{"formula": "Ga3AlO6", "sg": "Cm", "case": "-1.5% biaxial strain in the (010) plane", "xc": "TASK", "remark": "doubtful", "hole conductivity effective mass (directional harmonic mean) [m0]": 3.622}
{"formula": "NaCl-type lanthanum nitride", "xc": "rev-vdW-DF2", "volume [Å³ per atom]": 18.7, "experiment": "volume 18.50 Å³/atom (diffraction)"}
{"formula": "Na2BiSbO6", "sg": "R3", "case": "-1% biaxial strain in the (0001) plane", "xc": "r²SCAN", "strain-induced change in total energy [meV/atom]": 2.437, "direction-averaged in-plane stress σ_ip (positive for tension) [GPa]": -2.756}
{"formula": "layered perovskite strontium pyroniobate", "sg": "Cmc21, #36", "case": "-1% (100) biaxial strain", "xc": "PET-OMAD-S (machine-learned potential)", "strain-induced change in total energy [meV/atom]": 1.296, "direction-averaged in-plane stress σ_ip (positive for tension) [GPa]": -1.552}
{"formula": "ScLaB4C4", "sg": "P4/m, #83", "xc": "PBE", "mean density of states in a window of roughly ±0.2 eV centred on E_F [states/eV per atom]": 0.201}
{"formula": "MoWS3Te", "sg": "P3m1, #156", "case": "ε_biax = +3% in the (0001) plane, all other strains zero", "xc": "PBE+D3(BJ)", "strain-induced change in total energy [meV/atom]": 25.34, "direction-averaged in-plane stress σ_ip (positive for tension) [GPa]": 6.913}
{"formula": "Au3CsSe2", "sg": "P-3m1, #164", "xc": "PBEsol", "elastic Debye temperature θ_D [K]": 94.04}
{"formula": "CaMn2Pb2", "sg": "I4/mmm", "case": "spins ferromagnetic", "xc": "LDA", "mean density of states in a window of roughly ±0.4 eV centred on E_F [states/eV per atom]": 0.855, "spin polarisation near the Fermi level [%]": -33.85, "maximum spin magnetic moment on a single atom [Bohr magnetons]": 3.556}
{"formula": "ScCuAsCl", "case": "atomically thin sheet", "xc": "RPBE", "mean density of states in a window of roughly ±0.2 eV centred on E_F [states/eV per atom]": 0.996}
{"formula": "CaZnC2O6", "sg": "R-3", "xc": "PBEsol", "volume [Å³ per atom]": 10.7}
{"formula": "PdAg4", "sg": "Ccce, #68", "case": "constrained to the Ag4In lattice", "xc": "PBE", "mean NN distance [Å]": 2.779, "mean bond length between the Pd site and its 4 nearest neighbours [Å]": 2.779}
{"formula": "CoRb4Ge2O7", "sg": "P-1, #2", "xc": "PBE+U", "maximum spin magnetic moment on a single atom [Bohr magnetons]": 2.670}
{"formula": "BaAlGe", "sg": "P-6m2", "xc": "rSCAN", "remark": "doubtful: it includes the strain energy of another functional's geometry", "ΔH_f [eV per atom]": -0.56}
{"formula": "ordered Ge0.25Si0.75", "sg": "P2/m, #10", "xc": "PBEsol", "remark": "without LO-TO splitting", "maximum zone-center phonon frequency (no LO-TO splitting) [cm⁻¹]": 494, "experiment": "Ge0.25Si0.75 (diamond-type random alloy, Fd-3m): highest zone-centre phonon 502 cm⁻¹ (film, 300 K, Raman scattering)"}
{"formula": "TaHf2C3", "sg": "C2/m, #12", "case": "ordered C2/m structure with 44% unlike-atom pairs", "xc": "optB88-vdW", "mean density of states in a window of roughly ±0.4 eV centred on E_F [states/eV per atom]": 0.228}
{"formula": "ordered Ti0.5Zr0.5Se2", "sg": "Imma, #74", "xc": "r²SCAN", "ΔH_f [eV per atom]": -1.42}
{"formula": "Sc2Hg3Sb4", "sg": "P-43m", "case": "at 1 GPa", "xc": "LDA", "volume [Å³ per atom]": 29.6}
{"formula": "tungsten tetraboride", "sg": "Immm, #71", "case": "+1.5% (001) biaxial strain", "xc": "MACE-MPA-0 (machine-learned potential)", "wavenumber of the lowest-lying optical phonon at the Brillouin zone centre (negative if imaginary) [cm⁻¹]": 224.5}
{"formula": "PbZnPAs", "sg": "I212121, #24", "xc": "PBE", "computed electronic band gap [eV]": 0.00}
{"formula": "lead titanate", "sg": "Pm-3m, #221", "case": "under an applied pressure of 5 GPa", "xc": "PBEsol", "lattice constant a [Å]": 3.887, "crystallographic density D_x [g/cm³]": 8.569, "mean NN distance [Å]": 2.104, "experiment": "PbTiO3 (P4mm) at ambient pressure: density 7.9 g/cm³ (single crystal); PbTiO3 (cubic, Pm-3m) at ambient pressure: a = 3.97 Å"}
{"formula": "TiSi2N4", "sg": "R3m, #160", "xc": "GFN1-xTB (tight binding)", "remark": "doubtful", "electron effective mass m* [m0]": 4.54}
{"formula": "Hf2ZrVO8", "sg": "Cmmm", "case": "-1.2% biaxial strain in the (001) plane", "xc": "vdW-DF", "mean density of states in a window of roughly ±0.4 eV centred on E_F [states/eV per atom]": 0.256, "spin polarisation near the Fermi level [%]": 99.43, "maximum spin magnetic moment on a single atom [Bohr magnetons]": 0.988, "strain-induced change in total energy [meV/atom]": 2.995, "direction-averaged in-plane stress σ_ip (positive for tension) [GPa]": -3.944}
{"formula": "Bi2VBa", "sg": "I4/mmm, #139", "xc": "PBE", "volume [Å³ per atom]": 32.6}
{"formula": "Os2VLa2B2", "sg": "C2/c, #15", "xc": "PBE", "lattice constant a [Å]": 17.02, "b [Å]": 6.051, "c [Å]": 10.25, "interaxial angle β in the conventional cell [degrees]": 116.1}